Calculated properties

According to optB88-vdW, BiSbSeTe2 (P2/m) has a V/N of 33.4 A^3/atom. According to GGA-PBEsol, a neutral In vacancy (4-fold site) in In2CS (R3m) (28-atom cell) (remark: doubtful: the moment doesn't fit the electron count, so bands are partly filled on this k-mesh) has a calculated energy separation between the highest filled and lowest empty states of 0.000 eV. According to GGA-PBE, AlGa2Sb3 (Imm2) has a ρ of 4.894 g cm⁻³, an average nearest-neighbor distance ⟨d_NN⟩ of 2.691 angstrom and a mean bond length at the Al site for 4-fold coordination of 2.696 angstrom. At the GGA-PBE level, a neutral vacancy on the titanium sublattice (next to 4 C and 2 N) in CNTi2 (P4/mmm) (cell size N_atoms = 32) shows a mean density of states in a window of roughly ±0.4 eV centred on E_F of 0.288 states/eV per atom. According to GGA-PBEsol, the (110) facet of cubic AsB (F-43m) (5.1 Å slab) has an E_surf of 1.71 J m⁻². At the rVV10 level, a nanosheet of orthorhombic SSn (Pnma) (1-layer slab) shows a ΔH_f of -0.47 eV atom⁻¹. At the GGA-PBEsol level, ordered Cd0.25Hg0.75Se0.25S0.25Te0.5 (Cm) (remark: doubtful: it includes the strain energy of another functional's geometry) shows a formation energy referenced to the Cmm2 phases of CdHg3Se2Te2 and CdHg3S2Te2 of 0.715 meV/atom. According to GGA-PBEsol, the (100) facet of O2Zr (Pca21) (7.9 Å slab) has an electron affinity of 3.77 eV. Experimentally, O2Zr (phase not stated) has an electron affinity of 2.4 eV. According to vdW-DF-cx, TiBr3Cl (P2) (remark: doubtful) has a hole eff. mass (directional harmonic avg.) of 1.807 m0. At the r²SCAN level, L12 FeNi3 (Pm-3m) shows a mean density of states in a window of roughly ±0.2 eV centred on E_F of 0.596 states/eV per atom, a DOS spin polarization near E_F of -57.71 % and a largest atomic spin magnetic moment of 3.141 Bohr magnetons. Experiment gives it an ordered moment of 2.97 μB (for Fe, neutron diffraction). According to GGA-PBEsol, NiO6P2 (P-31m) (remark: not the ground state) has a V/N of 8.4 A^3/atom. At the GGA-PBE level, the (100) facet of NbO8TaVW (Imm2) (10.0 Å slab) (remark: doubtful: it includes the strain energy of another functional's geometry) shows an E_surf of 1.04 J m⁻². At the GGA-PBEsol level, the (110) facet of cubic GaMn3 (Fm-3m) (4.0 Å slab) (remark: not the ground state; doubtful) shows an average nearest-neighbor distance ⟨d_NN⟩ of 2.311 angstrom, a vertical distance between the film's topmost and bottommost nuclei of 2.847 angstrom and a smallest interatomic separation of 2.238 angstrom. According to GGA-PBEsol, a chlorine-for-oxygen substitution (next to 2 Ti) in orthorhombic perovskite BaO3Ti (8.33% Cl doping) has a lattice parameter a of 4.256 angstrom, a b lattice parameter of 5.621 angstrom, a length of lattice vector c of 5.621 angstrom, a mean distance between the dopant and its 2 nearest neighbours of 2.363 angstrom and a change in average atomic volume of 6.024 %. At the rev-vdW-DF2 level, CNNbTa (I-4m2) (remark: doubtful: it includes the strain energy of another functional's geometry) shows a ΔH_f of -0.96 eV atom⁻¹. At the DFT-LDA level, a nanosheet of tetragonal BaF4Sn (thickness of 2 layers) shows an electron affinity of 2.49 eV. According to MACE-MPA-0 (machine-learned potential), Al2InN3 (Cmc21) has a bulk modulus B of 168 GPa. At the BLYP+D3(BJ) level, the (100) surface of Zn2CdO3 (Cmc21) (10.2 Å film) shows an electron affinity of 4.79 eV. At the PBE0@PBE level, w-BN (P63mc) shows a calculated max. energy gap near E_F of 7.262 eV and a calculated energy separation between the highest filled and lowest empty states of 7.262 eV. In experiments on BN (hexagonal (hBN), P63/mmc), the optical gap is 5.9 eV (electron energy loss spectroscopy). At the PBE+D3(BJ) level, a chromium-for-tungsten substitution in S4VW (P-6m2) (1-in-4 replacement) shows a substitutional energy of 0.57 eV. At the PET-OMat-S (machine-learned potential) level, the (110) facet of Se2Si (I-42d) (12.1 Å slab) shows an E_surf of 0.44 J m⁻². At the GGA-PBE level, the (311) facet of cubic F2Sr (13.9 Å slab) (remark: doubtful: the cell's symmetry or starting geometry may have kept it from a lower structure) shows an electron affinity of 1.48 eV. At the GGA-PBEsol level, the (11-20) facet of MgN2Ru (R3m) (9.8 Å slab) shows an ionization potential (IP) of 3.68 eV. According to GGA-PBEsol, the (110) facet of Fe4Ni (I4/m) (8.9 Å slab) has a net magnetic moment μ of 2.29 μB/atom.